Within rigid-ion Morse (force field), tetragonal GeSiO4 (P-421m, No. 113) (+2% biaxial strain in the (001) plane) is found to have a volume of 9.1 Å³/atom.
cubic MgZr3 (Pm-3m, No. 221) was studied in DFT-PBEsol, where its volume equals 21.5 Å³/atom.
tetragonal LiBeP (P4/nmm, No. 129) was studied in WC, where its volume equals 12.9 Å³/atom. In the lab, LiBeP (P4/nmm) shows a volume of 13.15 Å³/atom (diffraction).
Within PET-MAD-S 1.6 (machine-learned potential), aluminum is found to have a volume of 15.9 Å³/atom. In experiments on it, the volume is 16.41 Å³/atom (diffraction).
hexagonal titanium dioxide (P63/mmc, No. 194) was studied in DFT (LDA), where its volume equals 23.7 Å³/atom. In experiments on TiO2 (P42/mnm), the volume is 10.41 Å³/atom (diffraction).
Within DFT-PBE, tetragonal SrAgOF (P4/nmm, No. 129) is found to have a volume of 16.0 Å³/atom.
Within DFT-r2SCAN, γ-molybdenum monocarbide is found to have a volume of 10.3 Å³/atom.
Within DFT-PBEsol, Rb2NaBiF6 (P4/mmm) is found to have a volume of 19.2 Å³/atom. In the lab, Rb2NaBiF6 (Fm-3m) shows a volume of 18.24 Å³/atom (diffraction).